Simulation summary

Formula	Space group	System	Method	Mean atomic volume [Å3/atom]	measured
Pb2ZrSnO6	P4/mmm	-	PBE	15	-
triclinic ordered Sn₀.₇₅Ge₀.₇₅Si₁.₅N₄	P1	-	PBEsol	12	-
δ1-molybdenum mononitride	-	-	r²SCAN+rVV10	10	MoN (P63mc): volume = 10.01 Å³/atom (diffraction)
WP	P-6m2	-	PBE	15	WP (Pnma): volume = 14.39 Å³/atom (diffraction)
rhombohedral TiIrO₃	R3c	-	SevenNet-l3i5 (machine-learned potential)	11	-
Ga5P3As2	R3m	-	GFN1-xTB (tight binding)	23	-
orthorhombic AuHgPb₈	C222	-	PBE	31	-
Hg3Sb	Pmmm	at 2 GPa	PBEsol	24	-
trigonal ordered Ge₀.₅Sn₀.₅TaC	P3m1	-	LDA	16	-
β-quartz silica	-	(0001) plane strained biaxially by +2%	PBEsol	14	unstrained SiO2 (P6222): volume = 13.23 Å³/atom (diffraction)
trigonal InGa₂P₃	P3m1	-	PW91	23	-
monoclinic Ti₄NiCu₃Al₄	Pm	(001) plane strained biaxially by -0.75%	PET-OMat-S (machine-learned potential)	14	-